According to GFN1-xTB (tight binding), AlAs₃Ga₂ [No. 36] (Cmc21 chemical order, 44% hetero-pairs) has an energy relative to the Cmc21 ordering with 33% unlike pairs of -3.590 meV/atom.
At the DFT (PBEsol) level, GeTa [No. 71] shows a bulk elastic modulus of 173 GPa.
According to HSE06 hybrid DFT, CuCr2Se4 [Fd-3m] has a magnetization M of 0.81 μB per atom. Experimentally, it has a saturation moment per atom of 0.7157 μB (single crystal, magnetization).
At the r2SCAN meta-GGA level, O₆Sc₂Sr₃ [No. 139] shows an electron effective mass m* of 1.31 m0.
At the HSE06 hybrid DFT level, BCo₂ [No. 140] (pressure: 7.5 GPa) shows a density of electronic states g(E) within roughly 0.2 eV on either side of the Fermi level of 0.186 states/eV per atom, a degree of spin polarisation around EF of -21.72 % and a largest local magnetic moment (spin contribution) of 1.637 μB. In experiments on BCo2 (I4/mcm) at ambient pressure, the ordered moment is 0.764 μB (for Co, saturation magnetization).
At the HSE06 hybrid DFT level, CdHfO₃ [No. 140] shows a calculated direct gap Eg,dir of 2.633 eV.
At the SCAN+rVV10 level, FNbO₃Tl₂ [No. 107] (-1% uniaxial strain parallel to [100]) (remark: doubtful) shows an electron effective mass m* of 0.48 m0.
At the r2SCAN meta-GGA level, IrTi₄Zr [No. 12] (+2.25% isotropic strain within the (001) plane) shows a density of electronic states g(E) within roughly 0.2 eV on either side of the Fermi level of 0.967 states/eV per atom, a strain energy of 11.96 meV/atom and an average in-plane stress (tensile positive) of 5.243 GPa.
According to DFT (PBEsol), Ta6Te [C2/c] has a density of electronic states g(E) within roughly 0.4 eV on either side of the Fermi level of 0.691 states/eV per atom, a modulus of rigidity (Hill average) of 50.15 GPa, an aggregate Young's modulus Y (VRH) of 135.7 GPa, a Poisson's ratio νH in the Hill approximation of 0.353, a polycrystalline longitudinal sound velocity of 3.840 km/s and a transverse elastic wave velocity in the polycrystal of 1.831 km/s.
At the LDA (VWN) level, BaLa₂Nb₂O₉ [No. 139] shows a calculated direct gap Eg,dir of 1.808 eV.
At the DFT-LDA level, Ge7Si [P-4m2] (+1% uniaxial strain along [100]) (remark: doubtful: the gap is so narrow that the bands may be crossed or inverted) shows a calculated direct gap Eg,dir of 0.252 eV.
According to AM05, Ca₆In₂O [No. 225] (remark: doubtful: it includes the strain energy of another functional's geometry) has a formation energy per atom of -0.93 eV per atom.
According to rev-vdW-DF2, HgSSn [No. 63] has a density of electronic states g(E) within roughly 0.2 eV on either side of the Fermi level of 0.084 states/eV per atom.
At the DFT (PBEsol) level, Cd₂MgO₅Zn₂ [No. 1] (-3% isotropic strain within the (001) plane) (remark: doubtful: it relaxed to a cell whose proportions differ from the given one's by over 8%) shows a calculated band gap Eg of 0.35 eV.
According to OFR2, AgAl₅CuRh [No. 156] has a density of electronic states g(E) within roughly 0.2 eV on either side of the Fermi level of 0.328 states/eV per atom.
According to DFT-LDA, Ag₅AlZn₂ [No. 139] (remark: doubtful: the k-mesh, or the interpolation on it, may be too coarse) has a density of electronic states g(E) within roughly 0.2 eV on either side of the Fermi level of 0.229 states/eV per atom.